First-principles data

Within PBE, trigonal PbSnBi2 [P3m1] (+1.5% (0001) biaxial strain) (remark: doubtful) is found to have a longest Sn–neighbour distance in the first coordination sphere of 3.694 angstrom.
orthorhombic Si2CGe [Pmm2] was studied in optB88-vdW, where its mean atomic volume equals 16.0 Å3/atom.
LiH [Fm-3m] was studied in PBE, where its mean high-frequency relative permittivity equals 4.427, its orientationally averaged refractive index in the long-wavelength limit equals 2.104 and its extraordinary minus ordinary refractive index equals 0.000. When it is measured, the electronic permittivity is 3.6 (table mostly at 300 K) and the refractive index is 1.9 (prism indices at 436-589 nm extrapolated to infinite wavelength).
beta-Si3N4 [P63/m] (uniaxial strain ∥ [0001]: +1.5%) was studied in PET-OMat-S (machine-learned potential), where its energy difference ΔE with respect to the unstrained lattice equals 3.435 meV per atom and its σ_uniaxial (tensile > 0) equals 6.795 GPa.
Within LDA, hexagonal ZnGeN2 [P-6m2] (remark: doubtful: it includes the strain energy of another functional's geometry) is found to have a formation energy of 0.48 eV/atom.
monoclinic ZrWSn2S8 [C2/m] ([010]–[001] shear strain: +3.38%) was studied in LDA, where its DOS within ~0.4 eV of EF equals 0.382 states/eV per atom, its energy difference ΔE with respect to the unstrained lattice equals 1.314 meV per atom and its shear stress σs equals 0.565 GPa.
Within PBEsol, ZrMoCS [P-6m2] (+1% biaxial strain in the (0001) plane) is found to have a strain along the (0001) plane normal of -0.827 %.
tetragonal BaPd2CTe [P4mm] ((001) biaxial strain, ε∥ = -3%, ε⊥ = 0) was studied in PBEsol, where its calculated energy gap equals 0.00 eV.